Simulation summary

compound & symmetry & functional & formation energy [eV/atom] & measured \\
\hline
Ra$_{2}$PdPt & P-3m1, No. 164 & r²SCAN & -0.63 & - \\
LaBi$_{3}$As$_{4}$ & Pm-3m, No. 221 & r2SCAN+rVV10 & -0.41 & - \\
Ca$_{3}$SbN & P6$_{3}$/mmc, No. 194 & HSE06 & -1.13 & - \\
Li$_{2}$OsSi & R-3m, No. 166 & r²SCAN & -0.32 & - \\
Th$_{5}$Si$_{4}$Te$_{3}$ & R3m, No. 160 & r²SCAN & -1.03 & - \\
Ba$_{2}$Pb(PO$_{4}$)$_{2}$ & R-3m, No. 166 & r²SCAN & -2.78 & - \\
BiAl2Te2 & #164 & r2SCAN+D4 & -0.33 & - \\
AlGeO(BO$_{3}$) & Pnma, No. 62 & r²SCAN & -2.48 & - \\
ZrRe & Pm-3m, No. 221 & r2SCAN+rVV10 & -0.22 & - \\
antiperovskite Na$_{3}$OI & - & r2SCAN+rVV10 & -1.44 & - \\
TaB$_{2}$Se$_{4}$ & P3m1, No. 156 & PBE & -0.42 & - \\
Ba$_{3}$SrB$_{8}$S$_{16}$ & P422, No. 89 & r²SCAN & -1.12 & - \\
SnIr$_{2}$Se$_{3}$ & P2$_{1}$, No. 4 & r²SCAN & -0.37 & - \\
Fe$_{3}$Ni$_{2}$B$_{4}$ & Immm, No. 71 & r²SCAN & -0.19 & - \\
RbPtH & P4/mmm, No. 123 & r2SCAN+rVV10 & -0.09 & - \\
BaAl2Si2 & Cmcm & r²SCAN & -0.30 & - \\
NaLaGe & Pnma, No. 62 & r²SCAN & -0.58 & - \\
ScOCl & P4/nmm & r2SCAN+D4 & -3.25 & ScOCl (Pmmn): formation enthalpy = -957.3 kJ/mol (298 K) \\
Na$_{2}$PdCl$_{5}$ & P-1, No. 2 & r²SCAN & -1.34 & - \\
Li$_{2}$IrPt & Imm2, No. 44 & r²SCAN & -0.44 & - \\
Lu$_{2}$IrH$_{2}$ & I4/mmm, No. 139 & r2SCAN+rVV10 & -0.87 & - \\
Sr$_{2}$ZnSi$_{3}$ & Imm2, No. 44 & r²SCAN & -0.49 & - \\
Cs2AlBS4 & Fddd & r2SCAN+rVV10 & -1.25 & - \\
InTe (indium monotelluride) & C2/m, No. 12 & r2SCAN+rVV10 & -0.39 & InTe (I4/mcm): formation enthalpy = -71.2 kJ/mol (298.15 K, direct synthesis in a calorimetric bomb) \\
Cs2PdClF3 & Amm2 & r2SCAN+rVV10 & -2.23 & - \\
GaIBr$_{2}$Cl$_{2}$ & P2/c, No. 13 & rev-vdW-DF2 & -0.67 & - \\
Y$_{3}$RuAs$_{2}$ & P-3m1, No. 164 & r²SCAN & -1.02 & - \\
K$_{2}$Hg$_{7}$ & P-3m1, No. 164 & r²SCAN & -0.25 & - \\
Cs3RbAgAu3 & R-3m & r2SCAN+rVV10 & -0.18 & - \\
Na$_{2}$AlGe & P4/nmm, No. 129 & r²SCAN & -0.17 & - \\
NiAs-type TiSe & P63/mmc & r2SCAN+rVV10 & -1.27 & TiSe (phase not stated): formation enthalpy = -222 kJ/mol (298.15 K, provisional value, uncertainty 42 kJ/mol, phase homogeneity range uncertain, calorimetry) \\
Na2LiSn3 & I41/amd & r²SCAN & -0.27 & - \\